Computed values

## orthorhombic CsPbBr3
r²SCANh results
elastic constant C33: 20.4 GPa
elastic constant C44: 5.9 GPa
elastic constant C66: 7.0 GPa

## Lu2O3 in Ia-3
rVV10 results
elastic constant C33: 229 GPa
elastic constant C44: 76.9 GPa
elastic constant C66: 76.9 GPa

## wurtzite CdS
r²SCAN0 results
elastic constant C33: 97.3 GPa
elastic constant C44: 15.9 GPa
elastic constant C66: 17.4 GPa
experiment: C33 = 93.6 GPa (hexagonal, single crystal, constant electric field), C44 = 15 GPa (wurtzite, 300 K), C66 = 16.05 GPa (hexagonal, single crystal)

## ErVO4 in I41/amd
vdW-DF3-opt2 results
elastic constant C33: 319 GPa
elastic constant C44: 47.8 GPa
elastic constant C66: 19.5 GPa
experiment: C33 = 313 GPa (Brillouin scattering), C44 = 50.1 GPa (Brillouin scattering), C66 = 17.7 GPa (Brillouin scattering)

## L12 Ni3Al
DFT-PBE results
elastic constant C33: 246 GPa
elastic constant C44: 132 GPa
elastic constant C66: 132 GPa
experiment: C44 = 125.1 GPa (single crystal, 300 K)

## CsSCN in Pnma
revPBE+D3 results
elastic constant C33: 22.6 GPa
elastic constant C44: 0.8 GPa
elastic constant C66: 2.5 GPa

## Ti4Ni2O in Fd-3m
r²SCANh results
elastic constant C33: 318 GPa
elastic constant C44: 116 GPa
elastic constant C66: 116 GPa

## Cr2AlC MAX phase in P63/mmc
r²SCAN+rVV10 results
elastic constant C33: 355 GPa
elastic constant C44: 133 GPa
elastic constant C66: 143 GPa

## Cr2GaC in P63/mmc
DFT-PBE results
elastic constant C33: 315 GPa
elastic constant C44: 123 GPa
elastic constant C66: 116 GPa

## NiCr2O4 in Fd-3m
DFT-PBEsol results
elastic constant C33: 230 GPa
elastic constant C44: 50.8 GPa
elastic constant C66: 50.8 GPa
experiment: C44 = 83.5 GPa (spinel)

## half-Heusler ZrCoSb in F-43m
DFT-PBE results
elastic constant C33: 267 GPa
elastic constant C44: 67.5 GPa
elastic constant C66: 67.5 GPa

## YbAs in Fm-3m
rev-vdW-DF2 results
elastic constant C33: 157 GPa
elastic constant C44: 17.7 GPa
elastic constant C66: 17.7 GPa
experiment: C44 = 47 GPa (NaCl structure, single crystal, Brillouin scattering)

## fluorite CeO2
rev-vdW-DF2 results
elastic constant C33: 339 GPa
elastic constant C44: 56.1 GPa
elastic constant C66: 56.1 GPa
experiment: C44 = 60 GPa (fluorite, single crystal, 298 K)

## β-AgI in P63mc
OFR2 results
elastic constant C33: 48.3 GPa
elastic constant C44: 4.1 GPa
elastic constant C66: 4.5 GPa
experiment: C33 = 35.4 GPa (β, single crystal, 298 K, constant electric field), C44 = 3.73 GPa (295 K), C66 = 3.99 GPa (wurtzite, 298 K)

## half-Heusler ZrNiSn
PBE+D3 results
elastic constant C33: 254 GPa
elastic constant C44: 71.7 GPa
elastic constant C66: 71.7 GPa

## hausmannite (Mn3O4)
vdW-DF-cx results
elastic constant C33: 151 GPa
elastic constant C44: 41.1 GPa
elastic constant C66: 22.5 GPa

## CaPtO3 in Cmcm
optB86b-vdW results
elastic constant C33: 314 GPa
elastic constant C44: 68.4 GPa
elastic constant C66: 88.6 GPa

## β-SiC
DFT-PBE results
elastic constant C33: 383 GPa
elastic constant C44: 239 GPa
elastic constant C66: 239 GPa
experiment: C44 = 256 GPa (β, single crystal, 298 K)

## K2SO4 in Pnma
revPBE results
elastic constant C33: 21.0 GPa
elastic constant C44: 6.3 GPa
elastic constant C66: 13.6 GPa

## chalcopyrite ZnSiP2
DFT (LDA) results
elastic constant C33: 151 GPa
elastic constant C44: 75.4 GPa
elastic constant C66: 74.2 GPa

## chalcopyrite CdGeAs2
HSEsol results
elastic constant C33: 90.4 GPa
elastic constant C44: 45.5 GPa
elastic constant C66: 44.2 GPa
experiment: C33 = 83.4 GPa (tetragonal, single crystal, 298 K), C44 = 43.2 GPa (single crystal), C66 = 42.3 GPa (single crystal)

## pseudobrookite-type MgTi2O5
BLYP results
elastic constant C33: 229 GPa
elastic constant C44: 67.2 GPa
elastic constant C66: 53.3 GPa

## alpha-SnSe in Pnma
DFT-PBE results
elastic constant C33: 28.3 GPa
elastic constant C44: 28.2 GPa
elastic constant C66: 11.5 GPa

## NaClO3 in P213
HSEsol results
elastic constant C33: 54.0 GPa
elastic constant C44: 13.0 GPa
elastic constant C66: 13.0 GPa
experiment: C44 = 11.7 GPa (single crystal, 293 K, ultrasonic)

## Fe3Si in Fm-3m
vdW-DF-cx results
elastic constant C33: 315 GPa
elastic constant C44: 158 GPa
elastic constant C66: 158 GPa
experiment: C44 = 135.55 GPa (DO3)

## matlockite-type BaClF in P4/nmm
r²SCAN+rVV10 results
elastic constant C33: 70.1 GPa
elastic constant C44: 22.1 GPa
elastic constant C66: 27.0 GPa
experiment: C33 = 65.6 GPa (sound velocities), C44 = 20.4 GPa (sound velocities), C66 = 23.8 GPa (sound velocities)

## rock salt KBr in Fm-3m
RPBE results
elastic constant C33: 21.9 GPa
elastic constant C44: 5.3 GPa
elastic constant C66: 5.3 GPa
experiment: C44 = 5.05 GPa (adiabatic)

## huntite-type GdFe3(BO3)4
revPBE+D3 results
remark: D3 may have made this false
elastic constant C33: 186 GPa
elastic constant C44: 39.0 GPa
elastic constant C66: 60.4 GPa

## A15 Cr3Si
DFT-PBE results
elastic constant C33: 481 GPa
elastic constant C44: 143 GPa
elastic constant C66: 143 GPa
experiment: C44 = 129 GPa

## Ba4Ru3O10 in Cmce
r²SCAN+D4 results
elastic constant C33: 166 GPa
elastic constant C44: 52.2 GPa
elastic constant C66: 45.2 GPa

## AuGa2 in Fm-3m
r²SCANh results
elastic constant C33: 104 GPa
elastic constant C44: 28.0 GPa
elastic constant C66: 28.0 GPa

## cubic CdSe in F-43m
AM05 results
elastic constant C33: 61.9 GPa
elastic constant C44: 23.6 GPa
elastic constant C66: 23.6 GPa